Simulation summary

Task: estimate the LDA (VWN) result for NiB (space group Cmcm) (+2% biaxial strain in the (001) plane).
Answer: density of states within about 0.2 eV of the Fermi level 0.296 states/eV per atom and mean Fermi velocity 4.405 10⁵ m/s

Q: What does GGA-PBEsol give for A15 Nb<sub>3</sub>Sb (uniaxial strain ε = -3.6% along [001])?
A: The density is 9.422 g/cm³, the mean distance to the nearest neighbour is 2.654 Å, the shortest distance from Nb to its first shell of neighbours is 2.524 Å, the longest distance from Nb to its first shell of neighbours is 3.219 Å and the mean transverse strain is 0.975 %.
In experiments on unstrained Nb3Sb (β-W, Pm-3n), the density is 8.83 g/cm³.

Q: What does HSE06 give for Li<sub>2</sub>GeN<sub>2</sub> (space group I4/mmm, no. 139)?
A: The computed band gap is 2.18 eV.

Q: What does GGA-PBEsol give for AuScGe (space group P6<sub>3</sub>mc, no. 186) ((0001) plane strained biaxially by +1%, remaining dimensions unchanged) (remark: doubtful)?
A: The density of states within about 0.2 eV of the Fermi level is 0.185 states/eV per atom.

Q: What does PET-OMat-S (machine-learned potential) give for ScInN2 (space group P4/mmm) (at 6 GPa)?
A: The mean lattice thermal conductivity at 300 K is 17.60 W/(m K), the lattice thermal conductivity across the c axis at 300 K is 19.24 W/(m K), the lattice thermal conductivity along the c axis at 300 K is 14.31 W/(m K) and the mean lattice thermal conductivity at 300 K with a single isotope of each element is 17.61 W/(m K).

Q: What does r²SCAN give for AuPdSiSb (space group P3m1, no. 156)?
A: The volume is 19.6 Å³ per atom.

Q: What does revPBE give for Nb2CAs MAX phase (space group P63/mmc)?
A: The density of states within about 0.2 eV of the Fermi level is 0.360 states/eV per atom.

Task: estimate the non-SCC DFTB (tight binding) result for α-quartz SiO2 (space group P3121) (+2% biaxial strain in the (0001) plane).
Answer: volume 12.8 Å³ per atom
As measured, unstrained SiO2 (P3121) has a volume of 12.62 Å³/atom (diffraction).

Task: estimate the GGA-PBE result for Al<sub>4</sub>Sr (space group I4/mmm, no. 139) (using the SrGa<sub>4</sub> cell parameters).
Answer: density of states within about 0.2 eV of the Fermi level 0.262 states/eV per atom

Q: What does GGA-PBEsol give for K4H3I (space group Pm-3m)?
A: The transverse speed of sound in a polycrystal is 2.081 km/s and the elastic Debye temperature is 217.0 K.

Q: What does optB88-vdW give for AlGaN<sub>2</sub> (space group P3m1, no. 156)?
A: The volume is 11.2 Å³ per atom.

Task: estimate the revPBE+D3(BJ) result for 3C-silicon carbide (uniaxial strain ε = -2% along [110]) (remark: doubtful).
Answer: hole mass (harmonic mean over directions) 0.514 m_e
Measurements on unstrained SiC (3C, F-43m) find a hole mass of 0.45 m_e.

Q: What does GGA-PBEsol give for cubic SrF2 (space group Fm-3m) (-1.2% biaxial strain in the (001) plane)?
A: The lowest optical phonon at the zone centre (negative if imaginary) is 224.6 cm⁻¹, the mean lattice thermal conductivity at 300 K is 10.29 W/(m K), the lattice thermal conductivity across the c axis at 300 K is 10.38 W/(m K), the lattice thermal conductivity along the c axis at 300 K is 10.13 W/(m K) and the mean lattice thermal conductivity at 300 K with a single isotope of each element is 10.31 W/(m K).
In experiments on unstrained SrF2 (Fm-3m), the thermal conductivity is 8 W/(m K) (295 K). In experiments on unstrained SrF2 (cubic, Fm-3m), the thermal conductivity is 8.3 W/(m K) (single crystal, 300 K).

Task: estimate the r²SCAN result for RhPt (space group R-3m, no. 166).
Answer: density of states within about 0.2 eV of the Fermi level 1.637 states/eV per atom and mean Fermi velocity 4.394 10⁵ m/s

Q: What does GGA-PBEsol give for titanium diantimonide (space group I4/mcm, no. 140) ((001) plane strained biaxially by +1.5%, remaining dimensions unchanged)?
A: The energy relative to the unstrained cell is 7.102 meV/atom and the mean in-plane stress, positive in tension is 3.443 GPa.

Task: estimate the GGA-PBEsol result for NiMoWTi (space group F-43m, no. 216).
Answer: elastic Debye temperature 358.2 K